At the r2SCAN+rVV10 level, Hf3AlC2 MAX phase (20-21) shows a γ_surf of 2.47 J/m².
According to r2SCAN+U, Pr2MnZrO6 [P21/c, no. 14] has a r2SCAN+U BTE phonon MFP at 50% thermal conductivity accumulation at 300 K of 38.0 nm and a Γ_4ph/Γ_total of heat-carrying phonons at 300 K (r2SCAN+U, BTE) of 9.0 %.
According to DFT-r2SCAN, the (101) surface of Mg2NiIn8 [P4/mmm] (no spin) (remark: perhaps lowered by a distortion) has a γ_surf of 0.54 J/m².
At the DFT-r2SCAN level, La2NiP [Cmcm, no. 63] shows a mean atomic volume of 26.5 Å3/atom.
At the DFT-r2SCAN level, Dy2Pd2In [P4/mbm, no. 127] shows an electrical resistivity at 300 K of 34.1 μΩ cm.
According to DFT-r2SCAN, Sc5SbS4 [Immm, no. 71] has a magnetic moment per atom of 0.00 μB per atom.
According to DFT-r2SCAN, AgZnInSe3 (310) [C2221, no. 20] has an ionization potential of 5.83 eV.
According to r2SCAN, from the Fermi surface, Ba8Nb7O24 [P3m1, no. 156] has a mean plasma energy ħω_p of 1.01 eV.
According to DFT-r2SCAN, vanadium monoxide [Pmmn, no. 59] has a mass per unit volume of 5.71 g/cm³, a decomposition energy (negative if stable) of 34 meV per atom and a cohesive energy of 5.97 eV atom⁻¹. Experimentally, VO (Fm-3m) has a density of 5.76 g/cm³ (288 to 298 K) and a cohesive energy of 1195 kJ/mol, or 6.193 eV per atom (heats of formation).
At the r2SCAN+rVV10 level, the (11-2) surface of Al2Te3 [Cc] shows a γ_surf of 0.51 J/m².
At the DFT-HSE06 level, Ba2ZnSb2 [Ibam] (temperature: 300) shows a lattice part of the thermal conductivity parallel to c at 300 K (Boltzmann transport theory, HSE06 hybrid DFT) of 1.55 W m-1 K-1.
At the DFT-r2SCAN level, the (110) surface of MoB [I41/amd] shows a work function of 4.73 eV.
According to r2SCAN+rVV10, 1T-silicon ditelluride has a shear modulus G of 12 GPa and a modulus of elasticity in tension of 32 GPa.
At the r2SCAN+rVV10, quasi-harmonic to first order level, Ti2Ge [P-62m, no. 189] shows a r2SCAN average linear TEC in the range 300–1000 K of 8.9 ppm/K, a thermal pressure coefficient αK_T at 300 K calculated with r²SCAN of 3.41 MPa/K, a thermodynamic Gruneisen parameter γ_th at T = 300 K from the r2SCAN meta-GGA of 1.45 and a mean linear thermal expansion coefficient at 300 K from r2SCAN of 8.1 ppm/K.
According to DFT-r2SCAN, Y3GaO6 [R-3, no. 148] has a shear modulus G of 64 GPa and a modulus of elasticity in tension of 169 GPa.
At the rev-vdW-DF2 level, Ge5Te6 [R-3m, no. 166] shows a ΔE_f of -0.08 eV atom⁻¹.
According to r2SCAN+rVV10, niobium tetrachloride [C2/m, no. 12] has a mean atomic volume of 24.3 Å3/atom. In experiments on NbCl4 (C2/m), the volume is 24.57 Å³/atom (diffraction).
At the DFT-r2SCAN level, DyPtSn [P-62m, no. 189] shows a mass per unit volume of 12.27 g/cm³, a decomposition energy (negative if stable) of -151 meV per atom and a density of states at the Fermi level of 0.29 per eV per atom.
At the DFT-r2SCAN level, Tl5Hg2Te5 [C2/m] shows a mass per unit volume of 8.12 g/cm³, a decomposition energy (negative if stable) of 27 meV per atom, a cohesive energy of 2.16 eV atom⁻¹ and a density of states at the Fermi level of 0.27 per eV per atom.
At the DFT-HSE06 level, stannite-type Cu2CdSiTe4 shows a HSE06 maximum zone-center phonon frequency without the non-analytical term correction of 368 1/cm, an IR intensity of the strongest mode (HSE06) of 389 km/mol per formula unit, a volume-normalised total infrared band strength at the HSE06 level of 4.23 km/mol per Å³, a strongest IR line intensity normalized to the sum of all IR intensities, calculated with HSE06 of 41 % and a frequency ω of the mode with the highest IR intensity at the HSE06 level of 336 1/cm.
According to DFT-r2SCAN, NiAlO3 [P-1, no. 2] has a bulk modulus K of 232 GPa.
At the r2SCAN+rVV10 level, monoclinic barium magnesium disilicate shows a bulk modulus K of 85 GPa. Experiment gives it a bulk modulus of 85 GPa (high-pressure synchrotron X-ray diffraction).
According to DFT-r2SCAN, Mg4GeSi [R-3m] has a calculated lowest direct bandgap of 1.18 eV.
At the DFT-r2SCAN level, PbNiF6 [R-3] shows a ΔE_f of -2.16 eV atom⁻¹.
According to DFT-r2SCAN, TaNiSi [Pnma, no. 62] has a magnetic moment per atom of 0.00 μB per atom.
According to DFT-r2SCAN, Th3In2C (111) [Cmmm, no. 65] has a work function of 3.34 eV.
According to the bands' velocities (r2SCAN, with PBEsol's spin-orbit correction), AuCdSb [F-43m, no. 216] has an ω_p (r2SCAN + SOC correction, if any) of 4.38 eV.
According to HSE06, on the structure from r2SCAN+rVV10, of the electrons alone, at long wavelengths, ordered SnSe0.25S0.75 [P-1, no. 2] has an optical birefringence from the HSE06 hybrid functional of 0.245 and a HSE06 refractive index of 3.550.
At the DFT-r2SCAN level, CaNi2Si [P63/mmc] shows a r2SCAN square-wire resistivity ρ (w = 8 nm, T = 300 K, any SOC correction included) of 14.9 μΩ cm, a Drude relaxation time at 300 K (r2SCAN, with any spin-orbit correction) of 13.4 fs, a phonon contribution to the resistivity at 77 K from Ziman's formula with the r2SCAN functional and any spin-orbit coupling (SOC) correction of 1.55 μΩ cm, an ω_p (r2SCAN + SOC correction, if any) of 5.60 eV, a (1/ρ)(dρ/dT) of the phonon-limited resistivity at 300 K in r2SCAN with any SOC correction of 0.374 % per K and a ρ_max/ρ_min over directions (r2SCAN, SOC-corrected where applicable) of 5.93.
At the the Boltzmann equation for a metal (r2SCAN, scaled by Ziman's formula, with PBEsol's spin-orbit correction) level, LiCaPb [P-6m2] shows a phonon contribution to the resistivity at 77 K from Ziman's formula with the r2SCAN functional and any spin-orbit coupling (SOC) correction of 15.08 μΩ cm.
At the r2SCAN+rVV10 level, the (110) surface of Sn5SbTe4 [I4/mmm] shows a work function of 4.35 eV.
According to evGW0 from r2SCAN, Cd4ZnS5 [R3m] has an E_g^dir (evGW₀) of 2.58 eV.